First-principles data

- TiAlCu3 [R-3m], R-3m order with 37% unlike pairs: DFT-r2SCAN volume 13.2 Å^3/atom
- C₂₄H₂₀Si [P4̄2₁c, no. 114]: rVV10 hole effective mass mh* harmonically averaged over directions 2.679 m_0
- hafnium zirconium carbide (Hf₅ZrC₂) [C2, no. 5], on the lattice of Hf5ZrO2: BEEF-vdW DOS near EF (about ±0.2 eV) 0.730 states/eV per atom
- ZnHg₄STe₄ [Imm2, no. 44]: DFT-PBEsol calculated electronic band gap 0.00 eV
- Rb3Na3Cd6AsP5 [P31m]: PET-OMat-S (machine-learned potential) bulk modulus K 29 GPa
- C₈H₅FN₂O₆ [P1̄, no. 2]: rVV10 lowest zone-centre optic mode frequency (negative when imaginary) 24.71 cm⁻¹
- Co₄Ru₃Al intermetallic [Cm, no. 8]: TM DOS near EF (about ±0.2 eV) 1.090 states/eV per atom, spin polarization near the Fermi level -17.61 %, highest spin moment of any atom 1.575 μB
- magnesium indium hafnium oxide (MgIn₂HfO₆) [R3̄, no. 148], -1.5% uniaxial strain along [1-100]: DFT-PBEsol (remark: doubtful) hole effective mass mh* harmonically averaged over directions 1.611 m_0
- indium cobalt nickel antimonide (In₂CoNiSb₂) [R3m, no. 160]: vdW-DF-cx DOS near EF (about ±0.2 eV) 0.381 states/eV per atom
- scandium monophosphide (ScP) [P6̄m2, no. 187], +3% uniaxial strain along [11-20]: DFT-r2SCAN lattice parameter c 3.329 Å, density 3.161 g/cm³, avg. NN distance rNN 2.700 Å, minimum first-shell coordination distance d_min of P 2.700 Å, first-shell P bond distance (max.) 2.726 Å, average transverse strain -0.694 % [measured: unstrained ScP (NaCl type, Fm-3m): density = 3.365 g/cm³ (powder, x-ray density)]
- L12 Fe₃Pt [Pm3̄m, no. 221], +1% biaxial strain in the (111) plane, other dimensions held: DFT (LDA) DOS near EF (about ±0.2 eV) 1.278 states/eV per atom, avg. Fermi velocity vF 2.873 10⁵ m/s, spin polarization near the Fermi level -45.19 %, highest spin moment of any atom 2.665 μB [measured: unstrained Fe3Pt (Pm-3m): ordered moment = 2.7 μB (for Fe)]
- LuAg7O12 [Im-3]: MS2 calculated electronic band gap 0.00 eV